Calculated properties

Within HSE06+BSE, rhombohedral BrHILa [No. 160] (at 1.5 GPa) (remark: doubtful) is found to have a binding energy of the lowest direct exciton of 0.405 eV, an energy of the lowest bright exciton of 3.993 eV and a refractive index at 589 nm with excitons of 2.397.

Within DFT-PBEsol, Sr2AgAl [Fm-3m] (remark: without LO-TO splitting) is found to have a highest zone-center phonon of 172 cm-1.

Within DFT-PBEsol, tetragonal CuRhZn4 [No. 139] is found to have a lowest optical phonon at the zone centre (negative if imaginary) of 49.91 cm⁻¹.

Within DFT (r2SCAN), rhombohedral Ba3Lu4O9 [No. 155] (+2% biaxial strain in the (0001) plane, other dimensions held) is found to have a mean distance to the nearest neighbour of 2.295 Å, a shortest distance from Ba to its first shell of neighbours of 2.755 Å and a longest distance from Ba to its first shell of neighbours of 2.878 Å.

Within SevenNet-0 (machine-learned potential), rhombohedral AuBrCa2O2 [No. 166] (-3% biaxial strain in the (0001) plane) is found to have a volume of 19.8 Å³/atom.

Within DFT (r2SCAN), MnAlSn [Pnma] (-1.6% biaxial strain in the (001) plane) (remark: without LO-TO splitting) is found to have a highest zone-center phonon of 379 cm-1.

tetragonal AgBHg2Se4 [No. 82] (-0.8% biaxial strain in the (001) plane) was studied in DFT (r2SCAN) (remark: doubtful: the gap is so narrow that the bands may be crossed or inverted), where its calculated band gap equals 0.12 eV.

orthorhombic CaHN [No. 62] was studied in DFT-PBEsol (remark: without LO-TO splitting), where its highest zone-center phonon equals 3231 cm-1.

monoclinic HLaS2 [No. 11] was studied in PBEsol+D3(BJ), where its calculated band gap equals 2.40 eV.

rhombohedral ordered InP0.6Sb0.4 [No. 160] was studied in DFT-PBEsol (remark: without LO-TO splitting), where its highest zone-center phonon equals 307 cm-1.

Within r2SCANh+SOC, rhombohedral ordered Ba0.5Sr0.5SeO3 [No. 148] is found to have a volume of 17.9 Å³/atom.

tetragonal Ag2MgS4Sn [No. 121] was studied in DFT (r2SCAN), where its electron effective mass equals 0.20 m_e.

Within v2-sregTM, tetragonal Au2ScTi [No. 123] is found to have a density of states within about 0.2 eV of the Fermi level of 0.800 states/eV per atom, a mean Fermi velocity of 3.943 10⁵ m/s, a spin polarisation near the Fermi level of 18.89 % and a largest spin moment on one atom of 0.859 μB.

Within SevenNet-0 (machine-learned potential), cubic Ni4PdSc [No. 216] is found to have a lowest optical phonon at the zone centre (negative if imaginary) of 82.34 cm⁻¹.

trigonal ordered Ge0.5Sn2.5C [No. 156] was studied in hybrid DFT (HSE06), where its calculated band gap equals 0.00 eV.

hexagonal Mo2NiRu3 [No. 187] (+4.5% shear strain between [11-20] and [1-100]) was studied in DFT-PBEsol, where its mean distance to the nearest neighbour equals 2.603 Å, its shortest distance from Ru to its first shell of neighbours equals 2.555 Å and its longest distance from Ru to its first shell of neighbours equals 2.774 Å.

Within DFT (r2SCAN), monoclinic BaCO3 [P21/m] is found to have a bulk modulus of 50 GPa. Experiment gives BaCO3 (Pnma) a bulk modulus of 50.4 GPa (high-pressure X-ray diffraction).

BaLaPd2P2 [P-3m1] (at 3 GPa) was studied in DFT (r2SCAN), where its volume equals 22.0 Å³/atom.

RbVCl3 [P63/mmc] was studied in PBE0 (remark: not the ground state), where its magnetic moment equals 0.60 μB/atom.

CrP2 [P63/mmc] was studied in PET-OMat-S (machine-learned potential) (remark: without LO-TO splitting), where its highest zone-center phonon equals 550 cm-1.

cubic CuMgPbPt [No. 216] was studied in optPBE-vdW, where its volume equals 18.6 Å³/atom.

Cu2SnSb [R3m] was studied in MACE-MPA-0 (machine-learned potential), where its elastic constant C44 equals 15.55 GPa, its Poisson's ratio (Hill average) equals 0.403, its longitudinal speed of sound in a polycrystal equals 3.283 km/s, its transverse speed of sound in a polycrystal equals 1.326 km/s and its elastic Debye temperature equals 162.9 K.

pseudocubic P4Si3 [No. 215] (+1.5% biaxial strain in the (110) plane) was studied in vdW-DF, where its volume equals 20.5 Å³/atom.

Within DFT (r2SCAN), rhombohedral CaHMgP [No. 166] (remark: without LO-TO splitting) is found to have a highest zone-center phonon of 1178 cm-1.

Within optB88-vdW, tetragonal AsLaRu2Si [No. 107] is found to have a formation energy of -0.77 eV/atom.

monoclinic NaO2RbZn [No. 15] was studied in SevenNet-0 (machine-learned potential), where its shear modulus (Hill average) equals 18.32 GPa, its Young's modulus (Hill average) equals 49.07 GPa, its Poisson's ratio (Hill average) equals 0.340, its longitudinal speed of sound in a polycrystal equals 4.263 km/s, its transverse speed of sound in a polycrystal equals 2.102 km/s and its elastic Debye temperature equals 276.0 K.

tetragonal Mn2P [No. 140] was studied in DFT (LDA) (remark: without LO-TO splitting), where its highest zone-center phonon equals 527 cm-1.

cubic Ag3Pd [No. 221] was studied in DFT (r2SCAN), where its volume equals 16.6 Å³/atom.

rhombohedral Ag5Pd [No. 155] was studied in HSE03, where its calculated band gap equals 0.00 eV.

Within DFT-PBEsol, rhombohedral Al2AsIn3N4 [No. 160] is found to have a lattice constant a of 3.508 Å, a lattice constant c of 43.78 Å, a density of 5.651 g/cm³, a mean distance to the nearest neighbour of 2.048 Å, a shortest distance from In to its first shell of neighbours of 2.136 Å and a longest distance from In to its first shell of neighbours of 2.190 Å.

Within DFT-PBEsol, CdZn6S7 [R3m] is found to have a shear modulus (Hill average) of 30.91 GPa, a Young's modulus (Hill average) of 81.58 GPa, an elastic constant C11 of 123.1 GPa, an elastic constant C12 of 52.90 GPa and an elastic constant C13 of 46.71 GPa.

Within optPBE-vdW, Ta2WTi2C5 [P3m1] is found to have a density of states within about 0.2 eV of the Fermi level of 0.601 states/eV per atom.